Simulation summary

At the PBEsol level, Pd2In3 in P-3m1 (remark: doubtful: the k-mesh, or the interpolation on it, may be too coarse; without LO-TO splitting) shows a top optical phonon of 179 cm⁻¹.
According to LDA, RbAu3Te2 in P-3m1 (remark: doubtful: it relaxed to a cell whose proportions differ from the given one's by over 8%; without LO-TO splitting) has a top optical phonon of 215 cm⁻¹.
According to r2SCAN, Au₃PSe₄ in No. 31 (remark: without LO-TO splitting) has a top optical phonon of 390 cm⁻¹.
At the PBEsol level, RbLiTeO4 in I-4 (remark: without LO-TO splitting) shows a top optical phonon of 775 cm⁻¹.
According to rev-vdW-DF2, 2Ha-TaSe₂ (-1.6% [1-100] uniaxial strain) (remark: without LO-TO splitting) has a top optical phonon of 261 cm⁻¹.
At the PET-OMAD-S (machine-learned potential) level, HfVTi₂N₄ in No. 139 (remark: not the ground state; without LO-TO splitting) shows a top optical phonon of 623 cm⁻¹.
According to PBEsol, Ba₃LaO₄ in No. 12 (remark: without LO-TO splitting) has a top optical phonon of 363 cm⁻¹.
At the PET-OMat-S (machine-learned potential) level, TiWSi in No. 129 (with the lattice vectors of TiVSi) (remark: without LO-TO splitting) shows a top optical phonon of 411 cm⁻¹.
According to SevenNet-0+D3(BJ) (machine-learned potential), ordered ZnSe₀.₆Te₀.₄ in No. 44 (remark: without LO-TO splitting) has a top optical phonon of 210 cm⁻¹.
According to PET-OMat-S (machine-learned potential), Mg₇S₃SeTe₃ in No. 160 (remark: without LO-TO splitting) has a top optical phonon of 372 cm⁻¹.
According to r2SCAN, Pt₂AuAg₃ in No. 123 (3 GPa) (remark: without LO-TO splitting) has a top optical phonon of 184 cm⁻¹.
According to SG4, MgRuGa in No. 47 ((100) plane strained biaxially by +2.4%) (remark: without LO-TO splitting) has a top optical phonon of 303 cm⁻¹.
According to PET-OMat-S (machine-learned potential), NiCuAs₂ in No. 164 (remark: without LO-TO splitting) has a top optical phonon of 259 cm⁻¹.
At the PET-OMat-S (machine-learned potential) level, ordered Sn₀.₅Ge₀.₅ in No. 156 (1.5 GPa) (remark: without LO-TO splitting) shows a top optical phonon of 232 cm⁻¹.
At the r2SCAN level, Sr₄PbTe₅ in No. 139 (remark: without LO-TO splitting) shows a top optical phonon of 137 cm⁻¹.
At the HSE06 level, GaAlB₂P₄ in No. 38 ((001) plane strained biaxially by -3%) (remark: without LO-TO splitting) shows a top optical phonon of 725 cm⁻¹.
At the MACE-MPA-0 (machine-learned potential) level, ordered Si₀.₂₅Ge₀.₇₅ in No. 160 ((0001) plane strained biaxially by +1.5%) (remark: without LO-TO splitting) shows a top optical phonon of 330 cm⁻¹.
At the PBEsol level, Hf6NiSb2 in P-62m (remark: without LO-TO splitting) shows a top optical phonon of 224 cm⁻¹.
According to r2SCAN, wurtzite MgSe in No. 186 ((10-10) plane strained biaxially by -1.5%) (remark: without LO-TO splitting) has a top optical phonon of 299 cm⁻¹.
Experiment gives unstrained Mg2GeO4 (Fd-3m) a highest zone-centre phonon of 777 cm⁻¹ (powder, Raman). According to r2SCAN, Mg2GeO4 in Fd-3m (+1% biaxial strain in the (001) plane) (remark: without LO-TO splitting) has a top optical phonon of 760 cm⁻¹.
According to PBEsol, ordered HgS₀.₈Se₀.₂ in No. 139 (remark: without LO-TO splitting) has a top optical phonon of 241 cm⁻¹.
At the HSE06+D3(BJ) level, Nb3Te2 in I4/mmm (-2% biaxial strain in the (001) plane) (remark: without LO-TO splitting) shows a top optical phonon of 289 cm⁻¹.
In the lab, BiNbO4 (Pnna) shows a highest zone-centre phonon of 894 cm⁻¹ (powder, Raman scattering at room temperature). At the MACE-MPA-0 (machine-learned potential) level, BiNbO₄ in No. 88 (remark: without LO-TO splitting) shows a top optical phonon of 722 cm⁻¹.
At the PET-OMAD-S+D3(BJ) (machine-learned potential) level, NaPt₂S₃ in No. 166 (with the lattice vectors of NaPt₂Se₃) (remark: doubtful: it relaxed to a cell whose proportions differ from the given one's by over 8%; without LO-TO splitting) shows a top optical phonon of 353 cm⁻¹.